According to r2SCAN, A15 IrTi3 (space group Pm-3n, cubic) has a mean atomic volume of 15.6 Å3/atom. Experiment gives it a volume of 15.64 Å³/atom (diffraction). According to PBE+D3(BJ), SnPbAs2 (space group R3m, rhombohedral) has a mean atomic volume of 33.6 Å3/atom. According to PBE, Ga2CO (space group P3m1, trigonal) (remark: without LO-TO splitting) has an ω_max(Γ) of 640 cm^-1. According to PET-OMat-S (machine-learned potential), PdFeB2 (space group Amm2, orthorhombic) (+2.4% biaxial strain in the (001) plane) has an E_strained − E_unstrained of 7.324 meV/atom and a direction-averaged in-plane stress σip (positive for tension) of 4.939 GPa. According to LDA, Ga6ZnSiN8 (space group Pm, monoclinic) has a mean atomic volume of 11.2 Å3/atom. At the rigid-ion Morse (force field) level, cubic barium zirconium oxide (space group Pm-3m, cubic) (+0.8% biaxial strain in the (110) plane) shows an E_strained − E_unstrained of 1.981 meV/atom and a direction-averaged in-plane stress σip (positive for tension) of 2.644 GPa. According to PBE+U, HfSnO3 (space group Pm-3m, cubic) has an electron effective mass m* of 0.25 m₀. At the PW91 level, a nanosheet of ordered W0.5Mo0.5S2 (remark: doubtful: it includes the strain energy of another functional's geometry) shows a heat of formation of -0.77 eV/atom. According to PBEsol, Ta3AgO8 (space group Pmmn, orthorhombic) has a computed lowest direct bandgap of 1.471 eV. According to LAK, FeSb (space group P63/mmc) (spins ferromagnetic) has a computed E_gap of 0.00 eV. According to HSE06@PBE, 3R-tungsten(IV) sulfide (space group R3m, rhombohedral) (at 1.5 GPa) has a computed lowest direct bandgap of 2.502 eV. Measurements on WS2 (3R, R3m) at ambient pressure find a smallest direct gap of 2.06 eV (77 K, A exciton transition energy, exciton binding not added). At the SevenNet-0 (machine-learned potential) level, Nb3LaSrLiO9 (space group P3m1, trigonal) shows a lowest zone-center optical phonon frequency (negative if imaginary) of -133.5 cm^-1. At the PBEsol level, AlTi2N MAX phase (-2% biaxial strain in the (0001) plane) shows a lattice parameter a of 2.905 angstrom, a lattice parameter c of 13.69 angstrom, a mass density of 4.540 g/cm3, a ⟨dNN⟩ of 2.236 angstrom, a minimum distance from N to its nearest neighbors of 2.046 angstrom and a longest N–X distance (X = first-shell neighbor) of 2.046 angstrom. When unstrained AlTi2N (hexagonal H phase, P63/mmc) is measured, a = 2.994 Å and the density is 4.3 g/cm³ (calculated from lattice parameters). According to PBEsol, Mg2AsCl (space group P3m1) has a lowest zone-center optical phonon frequency (negative if imaginary) of 73.11 cm^-1. According to PBEsol, a sheet of CdCl2 has an electron affinity of 3.91 eV. At the PBEsol level, a nanosheet of copper tungsten sulfide (+4% uniaxial strain in its plane, at right angles to a shortest lattice vector, other dimensions held) shows a hole effective mass (harmonic mean over directions) of 0.573 m₀, an E_strained − E_unstrained of 10.91 meV/atom and a uniaxial stress (tension positive) of 2.099 N/m. At the PET-OMAD-S+D3(BJ) (machine-learned potential) level, Cd3SSeTe (space group Cc, monoclinic) shows a bulk modulus of 55 GPa. At the r2SCAN level, TaTiSiGe (space group Pmmm, orthorhombic) (-2% biaxial strain in the (001) plane) shows a lattice parameter a of 3.527 angstrom, a b of 4.554 angstrom, a lattice parameter c of 7.665 angstrom, a mass density of 8.887 g/cm3, a ⟨dNN⟩ of 2.591 angstrom and a minimum distance from Ta to its nearest neighbors of 2.629 angstrom. At the LDA level, CuAg2Ge (space group P3m1, trigonal) (at 5 GPa) shows an average DOS within approximately ±0.2 eV of the Fermi level of 0.312 states/eV per atom. At the PET-OMat-S (machine-learned potential) level, Al2GaAs2Sb (space group P3m1, trigonal) shows a bulk modulus of 56 GPa. At the PBE level, InGaPAs (space group C2) (I212121 order) shows a lattice parameter a of 8.251 angstrom, a b of 11.74 angstrom, a lattice parameter c of 5.834 angstrom, a mass density of 4.824 g/cm3 and a ⟨dNN⟩ of 2.479 angstrom. According to PET-OMat-S+D3(BJ) (machine-learned potential), AsI3 (space group P63) has a mean atomic volume of 38.8 Å3/atom. Experimentally, AsI3 (R-3) has a volume of 40.19 Å³/atom (diffraction). According to PBEsol, CrNaSe2 (space group R-3m, rhombohedral) (+0.75% uniaxial strain along [1-100]) has a net magnetic moment μ of 0.75 μB per atom. When unstrained CrNaSe2 (R-3m) is measured, the saturation moment per atom is 0.75 μB (single crystal, in a saturating field, 2 K, SQUID magnetometry). At the PET-MAD-S 1.6+D3(BJ) (machine-learned potential) level, Si6GeC5 (space group P31m) (+1.5% uniaxial strain along [11-20]) shows an E_strained − E_unstrained of 3.007 meV/atom and an axial stress under uniaxial loading (tensile positive) of 5.486 GPa.